First-principles data

Q: What does GGA-PBEsol give for Mn2BaAs2O in P4/mmm, tetragonal (remark: doubtful)?
A: The cell parameter a is 4.018 Å and the c-axis length is 6.519 Å.

Q: What does evGW0@r²SCAN give for SnGeSTe in R3m (+0.8% biaxial strain in the (0001) plane) (remark: doubtful: the gap is so narrow that the bands may be crossed or inverted)?
A: The calculated lowest direct bandgap is 0.092 eV.

Task: estimate the HSE06+D3 result for antimonselite (antimony triselenide) (-2% biaxial strain in the (010) plane).
Answer: longest Se–X distance (X = first-shell neighbor) 2.775 Å and out-of-plane strain ε_⊥ for the (010) orientation 0.907 %

Q: What does r²SCAN+D3(BJ) give for AcF2I in P-3m1, trigonal (-2.4% uniaxial strain along [1-100], other dimensions held)?
A: The strain energy is 5.100 meV/atom and the applied uniaxial stress (σ > 0 for tension) is -2.910 GPa.

Q: What does r²SCAN0 give for scandium niobate in I4_1/amd, tetragonal (on the lattice of ScVO4)?
A: The calculated VBM–CBM gap is 6.39 eV.
When ScNbO4 (P2/c) is measured, the optical gap is 4.8 eV (from a fit with excitons, not a Tauc plot, at room temperature, by diffuse reflectance, on a powder).

Task: estimate the rVV10 result for tin(IV) sulfide in R-3m, rhombohedral (on the lattice of ZrS2).
Answer: calculated VBM–CBM gap 0.73 eV
As measured, SnS2 (P-3m1) has a band gap of 2.1 eV (n-type).

Q: What does PET-OMat-S (machine-learned potential) give for Zn8Mo in I4/mmm, tetragonal (on the lattice of MoPd8)?
A: The lowest zone-centre optic mode frequency (negative when imaginary) is 65.65 cm-1.

Task: estimate the r²SCAN result for Na2PdF6 in P-3m1 (at 5 GPa) (remark: without LO-TO splitting).
Answer: highest optical phonon frequency at Γ 634 cm-1

Q: What does PET-OMAD-S (machine-learned potential) give for ZnCu2Zr in Fm-3m, cubic?
A: The cell volume per atom is 14.3 Å^3/atom.
When it is measured, the volume is 14.75 Å³/atom (diffraction).

Q: What does optB88-vdW give for Co2TiSc in Cmmm, orthorhombic?
A: The electronic density of states near the Fermi level (within about 0.4 eV) is 0.800 states/eV per atom, the spin polarisation near the Fermi level is 10.47 % and the maximum local spin moment is 0.632 μ_B.

Q: What does HSE give for Pd2B in P6_3/mmc, hexagonal?
A: The electronic density of states near the Fermi level (within about 0.2 eV) is 0.412 states/eV per atom.

Q: What does r²SCAN give for scandium aluminate in R-3c, rhombohedral?
A: The mass density is 4.230 g/cm3, the mean nearest-neighbor separation is 1.911 Å, the cell parameter a is 5.118 Å, the c-axis length is 12.45 Å and the average distance from the Sc site to its 12 nearest neighbors is 2.581 Å.
Measurements on ScAlO3 (perovskite, Pnma) find a density of 4.28 g/cm³.

Task: estimate the r²SCAN result for RhMoTa6 in Cmmm, orthorhombic.
Answer: cell volume per atom 17.0 Å^3/atom

Q: What does r²SCAN+SOC give for RuPbTeO6 in P312, trigonal (-2% biaxial strain in the (0001) plane)?
A: The magnetization M is 0.22 μ_B/atom.

Q: What does HISS give for ordered Hf0.5Zr1.5Pt in P4mm, tetragonal?
A: The electronic density of states near the Fermi level (within about 0.2 eV) is 0.400 states/eV per atom.

Q: What does vdW-DF3-opt1 give for Bi2Ir2SeS in P2_1, monoclinic (remark: doubtful)?
A: The m_h* (harmonic average over directions) is 0.357 m0.

Q: What does LDA give for In3Te4 in R-3m, rhombohedral (+1% biaxial strain in the (0001) plane, other dimensions held)?
A: The calculated VBM–CBM gap is 0.00 eV.

Q: What does r²SCAN give for CdSb2 in I4122?
A: The cell volume per atom is 32.1 Å^3/atom.

Q: What does HSE give for ordered GaAs0.4Sb0.6 in I-4m2, tetragonal?
A: The calculated lowest direct bandgap is 0.797 eV.

Q: What does r²SCAN+D3(BJ)-ATM give for LiTi in P4/nmm, tetragonal (remark: doubtful)?
A: The electronic density of states near the Fermi level (within about 0.2 eV) is 0.763 states/eV per atom and the average Fermi velocity is 2.534 10⁵ m/s.

Q: What does GGA-PBEsol give for PbB2SnO6 in R-3, rhombohedral (remark: without LO-TO splitting)?
A: The highest optical phonon frequency at Γ is 1216 cm-1.

Q: What does HSE give for LuK3BrCl5 in P1, triclinic?
A: The incompressibility is 15 GPa.

Q: What does HSE give for PdKCsC2 in P3m1, trigonal?
A: The cell volume per atom is 27.4 Å^3/atom.

Q: What does LDA give for Sr2SeS2 in C2/m, monoclinic?
A: The calculated VBM–CBM gap is 1.10 eV.